Calculated properties

Ba3Sr2Ti5O15 in C2/m
functional: PBE+D3
formation energy: -3.20 eV per atom

phenacite-type Li2MoO4
functional: DFT-PBEsol
formation energy: -2.19 eV per atom
expt.: formation enthalpy = -1520 kJ/mol, or -2.251 eV/atom (298.15 K, National Bureau of Standards evaluation of thermochemical measurements)

Pb5Ge3O11 in P3
functional: HSEsol
formation energy: -1.46 eV per atom

orthorhombic BaI2 in Pnma
functional: SCAN
formation energy: -2.04 eV per atom
expt.: formation enthalpy = -605 kJ/mol (298 K)

Ag2WO4 in Pnn2
functional: DFT (LDA)
formation energy: -1.45 eV per atom
expt.: Ag2WO4 (phase not stated): formation enthalpy = -965.71 kJ/mol

LaPO4 in P2_1/c
functional: DFT-r2SCAN
formation energy: -3.31 eV per atom
expt.: formation enthalpy = -1994 kJ/mol (powder, 298 K, oxide melt solution calorimetry)

gadolinium nitride GdN in Fm-3m
functional: HSEsol
formation energy: -1.73 eV per atom
expt.: formation enthalpy = -331 kJ/mol (rock salt)

cesium copper chloride Cs2CuCl4 in Pnma
functional: SCAN
formation energy: -1.68 eV per atom

indium sulfide In6S7 in P2_1/m
functional: PBE+D3
formation energy: -0.58 eV per atom

PbFeO(BO3) in Pnma
functional: r²SCAN, corrected for spin-orbit coupling
formation energy: -1.87 eV per atom

SbSBr in Pnma
functional: r²SCAN+D3
formation energy: -0.52 eV per atom

cesium magnesium tin selenide Cs2MgSn3Se8 in P2_12_12_1
functional: vdW-DF3-opt2
formation energy: -0.74 eV per atom